DFT results

formula; symmetry; case; method; remark; result; expt.
bismuth selenide bromide (BiSeBr); P63mc, no. 186; isolated sheet, 1-layer; r2SCAN-L; -; calculated Eg^dir 2.145 eV; BiSeBr (Pnma): smallest direct gap 1.54 eV (film, room-temperature photoluminescence peak)
SrCa3Pd4Ag4; Pmm2; -; r2SCAN; -; bulk modulus 79 GPa; -
IrAl3; P63/mmc, no. 194; As at the Ir position, As doping level: 5.56%; HSE06; -; average DOS within approximately ±0.4 eV of the Fermi level 0.190 states/eV per atom; -
CoPtZn2; Fm-3m; (110) surface, 6.2 Å film; HSE06; doubtful: it includes the strain energy of another functional's geometry; surface energy per unit area 0.26 J m-2; -
La3Y2Sn3; P63/mcm, no. 193; Bi at the Sn position, sublattice concentration 1/12; HSE06; doubtful: it includes the strain energy of another functional's geometry; substitution energy E_sub -0.33 eV; -
WMoS3Te; Pm; sheet, 2 layers; HSE06+D3; -; E_vac − E_VBM 6.22 eV; -
Al4Zr2C5; R-3m; Hg substituting for Al (site 1 of 2), 25% Hg; PBEsol; -; average DOS within approximately ±0.4 eV of the Fermi level 0.205 states/eV per atom; -
Au8Cu; I4/mmm, no. 139; (001) surface, 7.9 Å slab; r2SCAN; -; "average distance from each atom to its closest neighbor 2.781 Å; geometric slab thickness excluding atomic radii 5.957 Å; shortest interatomic contact 2.659 Å"; -